First-principles data

| Crystal | Space group | experimental value | Method | Result |
|---|---|---|---|---|
| RbH3FPO4 | Pna2_1, no. 33 | volume 12.49 Å³/atom (diffraction) | r2SCAN meta-GGA | volume 12.5 Å³ per atom |
| ZnAu8Pd2 | C2/m, no. 12 | - | r2SCAN meta-GGA | electrons per atom (filled shells, Pd 4d) 9.5; band centre from the Fermi level (filled shells, Pd 4d) -2.24 eV; electrons per atom (filled shells, Au 5d) 9.8; band centre from the Fermi level (filled shells, Au 5d) -4.43 eV; electrons per atom (filled shells, Zn 3d) 10; band centre from the Fermi level (filled shells, Zn 3d) -7.79 eV |